DFT-LDA gives SnAgPtMn (F-43m) (on the lattice of MnPtAgGe) a density of states within about 0.2 eV of the Fermi energy of 0.341 states/eV per atom, an avg. Fermi velocity vF of 6.496 10⁵ m/s, a spin polarisation in the vicinity of the Fermi level of -1.71 % and a maximum local spin moment of 3.400 μB. DFT-LDA predicts that PbGe2C (P3m1) (at 2 GPa) has a density of states within about 0.2 eV of the Fermi energy of 0.452 states/eV per atom. AM05 gives bct Sn (I4/mmm) a density of states within about 0.2 eV of the Fermi energy of 0.538 states/eV per atom and an avg. Fermi velocity vF of 15.10 10⁵ m/s. GGA-PBE gives Zn3GeO4 (Cm) (on the lattice of Sn3GeO4) (remark: doubtful) a density of states within about 0.2 eV of the Fermi energy of 0.071 states/eV per atom. GGA-PBE predicts that AuTe2I (Pmma) (+1.2% biaxial strain in the (001) plane) (remark: doubtful) has a density of states within about 0.2 eV of the Fermi energy of 0.129 states/eV per atom. r2SCAN+SOC gives InAg (C2/m) (+3% biaxial strain in the (001) plane, other dimensions held) a density of states within about 0.2 eV of the Fermi energy of 0.314 states/eV per atom, an avg. Fermi velocity vF of 12.13 10⁵ m/s, an E_strain of 14.52 meV/atom and an average in-plane stress (σxx + σyy)/2 (tensile > 0) of 3.378 GPa. GGA-PBE predicts that NbZrO4 (P-4m2) has a density of states within about 0.2 eV of the Fermi energy of 0.635 states/eV per atom. GGA-PBEsol predicts that InCu (R-3m) has a density of states within about 0.2 eV of the Fermi energy of 0.401 states/eV per atom. GGA-PBE predicts that AlNiZrHf (F-43m) has a density of states within about 0.2 eV of the Fermi energy of 1.715 states/eV per atom and an avg. Fermi velocity vF of 1.990 10⁵ m/s. GGA-PBEsol gives an isolated sheet of TaSe2 a density of states within about 0.2 eV of the Fermi energy of 0.611 states/eV per atom. r2SCAN meta-GGA predicts that TiWTa2Si4 (Pmm2) has a density of states within about 0.2 eV of the Fermi energy of 0.409 states/eV per atom. rSCAN gives TaSiC2 (P3m1) (on the lattice of VSiC2) a density of states within about 0.2 eV of the Fermi energy of 0.238 states/eV per atom. AM05 predicts that WC-type NbN (P-6m2) (at 3 GPa) has a density of states within about 0.2 eV of the Fermi energy of 0.119 states/eV per atom, an orientationally averaged unscreened plasma frequency of 1.689 eV, an orientation-averaged ρλ product of 56.22 10⁻¹⁶ Ω m², a ρ0λ within the basal plane of 50.89 10⁻¹⁶ Ω m² and a (ρλ)_c of 71.11 10⁻¹⁶ Ω m². As measured, NbN (Fm-3m) has a plasma energy of 10.6 eV (film, ellipsometry). r2SCAN meta-GGA gives Heusler LiAg2Sn (Fm-3m) a density of states within about 0.2 eV of the Fermi energy of 0.220 states/eV per atom and an avg. Fermi velocity vF of 12.60 10⁵ m/s. r2SCAN meta-GGA gives Sn2Cu3Ag3 (P-6m2) (-1.2% uniaxial strain along [1-100]) a density of states within about 0.2 eV of the Fermi energy of 0.254 states/eV per atom, an E_strain of 0.735 meV/atom and a stress along the uniaxial loading direction (positive for tension) of -1.062 GPa. WC gives Ru2ScKO6 (I-42m) a density of states within about 0.2 eV of the Fermi energy of 0.681 states/eV per atom. LDA+SOC gives W2V (Fmmm) (-0.8% biaxial strain in the (001) plane) a density of states within about 0.2 eV of the Fermi energy of 0.516 states/eV per atom and an avg. Fermi velocity vF of 6.496 10⁵ m/s. vdW-DF-cx predicts that PtWSe4 (P3m1) has a density of states within about 0.2 eV of the Fermi energy of 0.183 states/eV per atom. AM05 predicts that Al2NP (R-3m) (+0.75% uniaxial strain along [1-100]) has a density of states within about 0.2 eV of the Fermi energy of 0.205 states/eV per atom and an avg. Fermi velocity vF of 8.160 10⁵ m/s. GGA-PBEsol predicts that AgNiCu2 (F-43m) (at 10 GPa) has a density of states within about 0.2 eV of the Fermi energy of 0.418 states/eV per atom and an avg. Fermi velocity vF of 6.250 10⁵ m/s. GGA-PBEsol predicts that ScLaCO (R3m) (remark: doubtful) has a density of states within about 0.2 eV of the Fermi energy of 0.184 states/eV per atom. vdW-DF-cx gives Pt3TeSe5 (P3m1) (remark: doubtful: the average over energy may be far from the value at the Fermi level itself, and can even change the other way) a density of states within about 0.2 eV of the Fermi energy of 0.293 states/eV per atom. GGA-PBEsol gives ordered Hf1.5Ti0.5N (Amm2) (-1.2% uniaxial strain along [001]) a density of states within about 0.2 eV of the Fermi energy of 0.438 states/eV per atom, an E_strain of 2.385 meV/atom and a stress along the uniaxial loading direction (positive for tension) of -4.231 GPa. GGA-PBE gives TaWC2 (P4/mmm) a density of states within about 0.2 eV of the Fermi energy of 0.409 states/eV per atom, an avg. Fermi velocity vF of 8.151 10⁵ m/s, a Voigt–Reuss–Hill shear modulus of 203.6 GPa, a polycrystalline Young's modulus (Hill) of 510.4 GPa, a C11 of 605.2 GPa and a C12 of 322.7 GPa. WC predicts that Nb (Im-3m) has a density of states within about 0.2 eV of the Fermi energy of 1.535 states/eV per atom and an avg. Fermi velocity vF of 5.582 10⁵ m/s. DFT-LDA gives beta-RuTa a density of states within about 0.2 eV of the Fermi energy of 1.560 states/eV per atom. GGA-PBE predicts that GeSi4C (Cm) has a density of states within about 0.2 eV of the Fermi energy of 0.073 states/eV per atom. GGA-PBEsol predicts that NbTa2N3 (P-6) (-3.6% biaxial strain in the (0001) plane) has a density of states within about 0.2 eV of the Fermi energy of 0.110 states/eV per atom. GGA-PBEsol predicts that an isolated sheet of Bi2CrS2Te2 (+1.5% biaxial strain in its plane) has a density of states within about 0.2 eV of the Fermi energy of 0.552 states/eV per atom, a spin polarisation in the vicinity of the Fermi level of 99.76 % and a maximum local spin moment of 3.353 μB. rSCAN predicts that ordered Hf0.6Ti0.4N (R-3m) has a density of states within about 0.2 eV of the Fermi energy of 0.371 states/eV per atom. GGA-PBE gives face-centered cubic Co a density of states within about 0.2 eV of the Fermi energy of 1.173 states/eV per atom, an avg. Fermi velocity vF of 3.733 10⁵ m/s, a spin polarisation in the vicinity of the Fermi level of -73.60 % and a maximum local spin moment of 1.693 μB. When Co (cubic close-packed (fcc), nanocrystalline, Fm-3m) is measured, the ordered moment is 1.8 μB (film, 21.6 nm, for Co, 300 K, SQUID magnetometry). LAK gives NbRuCuAl (Pmmm) a density of states within about 0.2 eV of the Fermi energy of 0.401 states/eV per atom and an avg. Fermi velocity vF of 5.871 10⁵ m/s.